Si7C [Amm2], -3% biaxial strain in the (010) plane, other dimensions held / r²SCAN / average DOS within approximately ±0.2 eV of the Fermi level 0.090 states/eV per atom / strain energy per atom 25.55 meV per atom / average in-plane normal stress (+ tensile, − compressive) -8.097 GPa
WReS3Te [P3m1] / rVV10 / lowest zone-center optical phonon frequency (negative if imaginary) 19.41 cm-1
strontium ruthenium gold silicide Sr2RuAuSi2 [P-4m2, tetragonal] / PET-MAD-S 1.6 (machine-learned potential) (remark: doubtful: it relaxed to a cell whose proportions differ from the given one's by over 8%) / lowest zone-center optical phonon frequency (negative if imaginary) 103.6 cm-1
CsRbV2N4 [F-43m], -1% uniaxial strain along [110] / r²SCAN / mean atomic volume 17.7 Å3/atom
HfRh3B [Pm-3m] / GGA-PBEsol / E_form -0.78 eV atom⁻¹
Zr6NiIn2 intermetallic [P-62m, hexagonal] / GGA-PBEsol / average DOS within approximately ±0.4 eV of the Fermi level 1.148 states/eV per atom
Pb4Se2STe [Cm], +2% uniaxial strain along [001] / HSE (remark: without LO-TO splitting) / top zone-centre optical mode 171 cm-1
La2Ni8SiGe [Immm] / BEEF-vdW / average DOS within approximately ±0.4 eV of the Fermi level 0.663 states/eV per atom / alloy formation enthalpy from the Cmmm parent compounds LaNi4Si and LaNi4Ge 0.229 meV per atom
VZrCrRu intermetallic [P4mm, tetragonal] / GGA-PBEsol / average DOS within approximately ±0.2 eV of the Fermi level 0.773 states/eV per atom / average Fermi velocity 3.511 10⁵ m/s / spin polarisation in the vicinity of the Fermi level -7.55 % / arithmetic mean of the Voigt and Reuss shear moduli 61.56 GPa / Young's modulus E in the Hill approximation 167.8 GPa / single-crystal elastic constant C11 347.4 GPa
zinc-blende GaN [F-43m], +1.5% uniaxial strain along [111] / GGA-PBEsol / mean atomic volume 11.5 Å3/atom [measured: unstrained GaN (P63mc): volume = 11.52 Å³/atom (diffraction)]
2H-ZnS, +4.5% shear deformation between [0001] and [11-20] / PBEsol on HSE06 bands + SOC / directionally averaged electron mobility at 300 K 432.8 cm² V⁻¹ s⁻¹ / μp at 300 K (isotropic average) 52.20 cm² V⁻¹ s⁻¹ [measured: unstrained ZnS (cubic, F-43m): hole mobility = 0.001 m²/(V s), or 10 cm²/(V s) (298 K); unstrained ZnS (phase not stated): electron mobility = 180 cm²/(V s) (300 K, high purity)]
silver aluminum sulfide AgAlS2 [R-3m, rhombohedral] / G0W0+BSE / n(589 nm) with excitonic effects 2.744 [measured: AgAlS2 (chalcopyrite, I-42d): refractive index = 2.3]